Calculated properties

| crystal | space group | system | functional | remark | result | expt. |
|---|---|---|---|---|---|---|
| K$_{4}$BeAs$_{2}$ | R$\bar{3}$m | - | DD-PBE0+SOC | - | calculated smallest direct gap 2.070 eV | - |
| Li2Mg2InGaO6 | C2 | - | DD-r2SCANH | - | calculated smallest direct gap 6.482 eV | - |
| Al$_{5}$As$_{4}$Sb | I$\bar{4}$m2 | -0.5% [001] uniaxial strain | DFT-PBEsol | - | calculated smallest direct gap 1.107 eV | - |
| Rb$_{2}$LiAlF$_{6}$ | P$\bar{3}$m1 | (11$\bar{2}$0) biaxial strain, ε = -1% | MS2 | - | calculated smallest direct gap 7.623 eV | - |
| Te$_{2}$Se | P6$_{3}$mc | +3% [1$\bar{1}$00] uniaxial strain | HSE06+D3 | - | calculated smallest direct gap 0.814 eV; energy relative to the unstrained cell 4.643 meV/atom; uniaxial stress, positive in tension 1.608 GPa | - |
| GaAl$_{4}$N$_{2}$P$_{3}$ | I$\bar{4}$m2 | - | LC-ωPBE | - | calculated smallest direct gap 5.175 eV | - |
| Lu$_{2}$Cl$_{3}$I$_{3}$ | P$\bar{6}$ | - | DFT (LDA) | - | calculated smallest direct gap 1.889 eV | - |
| Pb$_{2}$Sb$_{2}$O$_{7}$ | Imma | - | GW (G0W0 from r2SCAN) | - | calculated smallest direct gap 3.395 eV | - |
| CsKNaSb | P$\bar{3}$m1 | -3% [11$\bar{2}$0] uniaxial strain | DD-r2SCANH | - | calculated smallest direct gap 1.381 eV | - |
| YAgSSe | Cmm2 | +2.25% uniaxial strain along [010] | DFT-HSE06 | - | calculated smallest direct gap 1.825 eV | - |
| CaCdSn$_{2}$O$_{6}$ | Imm2 | with the lattice vectors of CaMgSn$_{2}$O$_{6}$ | DFT-HSE06 | - | calculated smallest direct gap 3.670 eV | - |
| Li$_{3}$MoO$_{3}$F$_{3}$ | R3 | (0001) biaxial strain, ε = -2% | DFT-HSE06 | - | calculated smallest direct gap 5.765 eV | - |
| SiO$_{2}$ | C2 | +1.5% axial strain along [100] at fixed cross-section | DFT-HSE06 | - | calculated smallest direct gap 7.464 eV | unstrained SiO2 (P42/mnm): optical gap = 8.75 eV (single crystal, 290 K, optical absorption threshold) |
| Li2NaAuO | P4/mmm | - | vdW-DF3-opt2 | - | calculated smallest direct gap 1.297 eV | - |
| Ba$_{4}$O$_{3}$ | P$\bar{4}$3m | - | DFT (LDA) | doubtful: the gap is so narrow that the bands may be crossed or inverted | calculated smallest direct gap 0.323 eV | - |
| BaLuAgSe$_{3}$ | Cmcm | - | DFT-HSE06 | - | calculated smallest direct gap 2.401 eV | - |